GaZnScMg (Pmmm)
functional: r²SCAN+SOC
D(E) averaged from about 0.2 eV below to about 0.2 eV above EF: 0.337 states/eV per atom
⟨vF⟩: 7.146 10⁵ m/s

Al3Fe4 (I4/mmm), uniaxially strained by +3% along [001]
functional: PET-OMat-S (machine-learned potential)
wavenumber of the lowest-lying optical phonon at the Brillouin zone centre (negative if imaginary): 120.1 cm^-1

Ga3Sc (Fm-3m)
functional: SevenNet-0 (machine-learned potential)
volume per atom: 18 Å3/atom
measured: Ga3Sc (Pm-3m): volume 17.17 Å³/atom (diffraction)

SnZrO4 (I-4m2)
functional: r2SCAN
volume per atom: 14 Å3/atom

Ga2SbTe2Se2 (Cm)
functional: LDA
D(E) averaged from about 0.4 eV below to about 0.4 eV above EF: 0.437 states/eV per atom
frequency of the highest optical mode at Γ in the computed cell: 256.9 cm^-1

Sb2ScAlO6 (R3m)
functional: AM05
average ε∞: 4.870
mean long-wavelength refractive index: 2.207
extraordinary minus ordinary refractive index: -0.111

Ga3Co4Ge (P4/mmm)
functional: HSE12s
calculated E_gap: 0.0 eV

Al2P2SeS5 (Cm)
functional: r²SCAN+D3(BJ)
frequency of the highest optical mode at Γ in the computed cell: 518.3 cm^-1
mixing energy relative to AlPSe3 and AlPS3 in the C2/m structure: 16.62 meV atom⁻¹

TeSe2 (C2/m)
functional: optB86b-vdW
remark: doubtful: it relaxed to a cell whose proportions differ from the given one's by over 8%
volume per atom: 27 Å3/atom

rubidium niobate (P4mm)
functional: r2SCAN
crystal density: 4.637 g cm⁻³
average distance from each atom to its closest neighbor: 2.083 Å
unit-cell edge length a: 3.837 Å
lattice parameter c: 5.506 Å
average Rb-site bond length (12 nearest neighbors): 3.213 Å

PbSc2RuO6 (R3)
functional: r²SCAN+rVV10
D(E) averaged from about 0.2 eV below to about 0.2 eV above EF: 0.146 states/eV per atom
spin polarization around the Fermi energy: -100 %
maximum spin magnetic moment on a single atom: 1.268 Bohr magnetons

RbCaH2F (P4/mmm)
functional: WC
wavenumber of the lowest-lying optical phonon at the Brillouin zone centre (negative if imaginary): 14.22 cm^-1

molybdenum (Im-3m), +1% strain along [110], no Poisson relaxation
functional: PBEsol
calculated E_gap: 0.0 eV
measured: unstrained Mo (Im-3m): band gap 0 eV (a metal, no gap)

AuScGe (P63mc), uniaxially strained by +0.5% along [11-20]
functional: MACE-MPA-0 (machine-learned potential)
strain energy per atom: 0.141 meV atom⁻¹
σ (uniaxial, tension positive): 0.481 GPa

Zn2STe (R3m)
functional: LDA
volume per atom: 23 Å3/atom

PtV (P4/mmm), (001) biaxial strain, ε = +2%
functional: PBEsol
calculated E_gap: 0.0 eV

Al5As2Sb3 (R3m)
functional: r²SCAN-L
volume per atom: 27 Å3/atom

Mo3Ge2Si4 (C222), on the lattice of Ta3Ge2Si4
functional: OFR2
calculated E_gap: 0.0 eV

Mg3Cd3S4Te2 (P3m1)
functional: PBEsol
calculated E_gap: 0.5 eV

Al7InAs5Sb3 (R3m)
functional: PBEsol
remark: without LO-TO splitting
highest phonon wavenumber at q = 0 (without LO–TO splitting): 370 cm^-1

AlB2-type hafnium diboride (P6/mmm), (10-10)-plane biaxial strain: +2.25%, cell clamped out of plane
functional: PBEsol
wavenumber of the lowest-lying optical phonon at the Brillouin zone centre (negative if imaginary): 412.4 cm^-1

SnSiO4 (Pnc2)
functional: rigid-ion Morse (force field)
VRH shear modulus G: 106.8 GPa
E_VRH: 266.3 GPa
Poisson's ratio (Hill): 0.247
speed of sound (longitudinal, polycrystalline): 7.574 km/s
S-wave velocity of the polycrystalline material: 4.388 km/s
Debye temperature from elastic wave velocities: 661.6 K

Cu2Ag (P-3m1)
functional: r2SCAN
formation energy: 0.1 eV/atom

Cu2NiSr (R3m)
functional: HSE06
remark: without LO-TO splitting
highest phonon wavenumber at q = 0 (without LO–TO splitting): 236 cm^-1